According to GGA-PBE, B2 SiCo has a net magnetization of 0.30 μB/atom.
At the GGA-PBEsol level, ordered Ga0.75In0.25P (space group R3m) shows a density ρ of 4.349 g/cm³, a ⟨dNN⟩ of 2.371 Å, a lattice constant a of 3.919 Å, a cell parameter along the c axis of 38.57 Å and a mean bond length between the In site and its 4 nearest neighbours of 2.488 Å.
At the GGA-PBEsol level, CdZnTiSe4 (space group I-4) (+3% (001) biaxial strain, out-of-plane dimension fixed) (remark: doubtful) shows an effective mass of electrons of 0.80 m_0.
At the LDA level, a two-dimensional (2D) nanosheet of ordered In0.5Ga0.5Se (remark: doubtful) shows a CBM depth below vacuum of 4.55 eV.
According to GGA-PBEsol, LiAgGa2S4 (space group I-42m) ((001) in-plane biaxial strain of +1.2%) (remark: doubtful: the differences between the cells may be largely numerical noise or rounding) has an effective mass of electrons of 0.22 m_0.
At the PW91 level, HfTaNb2Si4 (space group Pmmm) (P = 5 GPa) shows a density of states within about 0.2 eV of the Fermi energy of 0.461 states/eV per atom.
At the LDA level, Ti2Nb3N5 (space group P-6m2) ((0001) in-plane biaxial strain of +0.8%) shows an average volume per atom of 10.2 Å^3/atom.
According to r²SCAN, InGaAl2P4 (space group P-4m2) (remark: doubtful) has an effective mass of electrons of 0.31 m_0.
At the GGA-PBE level, ordered Sc0.75Al0.25N (space group R-3m) (-1% strain applied along the [11-20] axis) shows a strain energy Es of 1.276 meV atom⁻¹ and a uniaxial stress (tension positive) of -3.667 GPa.
At the GGA-PBEsol level, CaPbZr2O6 (space group Amm2) shows a computed smallest direct gap of 3.305 eV.
According to MACE-MPA-0 (machine-learned potential), Al2GeSiO7 (space group Cm) has a lowest Γ-point phonon frequency excluding acoustic modes (imaginary reported as negative) of 43.75 cm^-1.
At the GGA-PBE level, Fe2TiO5 (space group Cmc21) (+3% uniaxial strain along [100]) shows a directionally averaged hole effective mass (harmonic mean) of 1.594 m_0, a largest single-site spin moment (m_max) of 3.869 μB, a strain energy Es of 4.536 meV atom⁻¹ and a uniaxial stress (tension positive) of 4.214 GPa.
At the PET-OMAD-S (machine-learned potential) level, VTi3Si2Ge2 (space group Pm) shows a bulk elastic modulus of 145 GPa.
At the rev-vdW-DF2 level, GeSb2S2Te2 (space group R-3m) shows a lattice constant a of 4.066 Å, a cell parameter along the c axis of 37.87 Å, a density ρ of 5.840 g/cm³ and a ⟨dNN⟩ of 2.861 Å.
At the LDA level, BeCd4Zn3O8 (space group Pm) shows an average distance from the O site to the atoms in its nearest-neighbour shell of 2.007 Å.
According to GGA-PBE, ScInGa2O6 (space group R3) has a Voigt–Reuss–Hill shear modulus of 73.10 GPa, a Young's modulus E in the Hill approximation of 192.8 GPa, a second-order elastic constant C11 of 303.0 GPa, a second-order elastic constant C12 of 147.6 GPa and a second-order elastic constant C13 of 109.3 GPa.
At the EAM (force field) level, ZrAl (space group P4/mmm) (-0.8% strain applied along the [001] axis) shows an average volume per atom of 20.9 Å^3/atom.
At the GGA-PBE level, a two-dimensional (2D) nanosheet of BiSb3Se2Te4 shows a CBM depth below vacuum of 4.46 eV.
According to GGA-PBEsol, RuCo3GeSi3 (space group R3) ((0001) in-plane biaxial strain of +1.5%) (remark: doubtful) has a lattice strain Δd/d0 of the (0001) planes of -1.241 %.
At the r²SCAN level, Cu6STe5 (space group Pmm2) ((001) in-plane biaxial strain of +0.5%) shows a density of states within about 0.4 eV of the Fermi energy of 0.476 states/eV per atom.
At the r2SCAN+rVV10 level, ZrSn3S8 (space group P-3m1) shows an effective mass of electrons of 0.56 m_0.
At the MACE-MPA-0 (machine-learned potential) level, MgZn2O3 (space group P6_3mc) shows a second-order elastic constant C44 of 38.78 GPa, an isotropic Poisson ratio (VRH) of 0.351, a longitudinal acoustic velocity (polycrystalline average) of 6.354 km/s, a shear sound speed (polycrystalline) of 3.047 km/s and a θD from the mean sound velocity of 441.5 K.
At the GGA-PBE level, HfSn2SiO8 (space group Cmmm) ((001) in-plane biaxial strain of +3%) shows an average volume per atom of 12.1 Å^3/atom.
At the GGA-PBE level, rock-salt GeS (space group Fm-3m) shows an average volume per atom of 20.0 Å^3/atom. As measured, GeS (Pnma) has a volume of 20.48 Å³/atom (diffraction).
At the GGA-PBE level, ScPb3B3 (space group R3m) (cell parameters taken from ScGa3B3) shows a density of states within about 0.2 eV of the Fermi energy of 0.609 states/eV per atom.
At the SevenNet-0 (machine-learned potential) level, Sn3Si2 (space group Cm) shows an average volume per atom of 29.2 Å^3/atom.
According to LDA, CuAu-ordered GaSb0.5As0.5 ((110) in-plane biaxial strain of -0.8%) has a lowest Γ-point phonon frequency excluding acoustic modes (imaginary reported as negative) of 59.71 cm^-1.
At the GGA-PBE level, YSc2InN4 (space group I-4m2) shows an effective mass of electrons of 0.31 m_0.
According to PBE+D3(BJ), α-SnO (space group P4/nmm) (-1.5% biaxial strain in the (001) plane) has a density of states within about 0.2 eV of the Fermi energy of 0.055 states/eV per atom, a strain energy Es of 4.328 meV atom⁻¹ and a mean in-plane stress (negative in compression) of -2.633 GPa.
According to GGA-PBE, ordered EuS0.5Te0.5 (space group P4/mmm) (+1% strain applied along the [001] axis) has a mean transverse strain ε_trans of -0.080 %.
According to GGA-PBEsol, γ-PtBi2 ((0001) in-plane biaxial strain of -4.5%) has a mean in-plane stress (negative in compression) of -5.521 GPa.
At the GGA-PBEsol level, ScFe4AlN2 (space group P-6m2) (remark: not the ground state) shows a DOS at EF of 1.239 states/eV per atom, a spin polarization ratio near the Fermi energy of -56.20 % and a largest single-site spin moment (m_max) of 0.690 μB.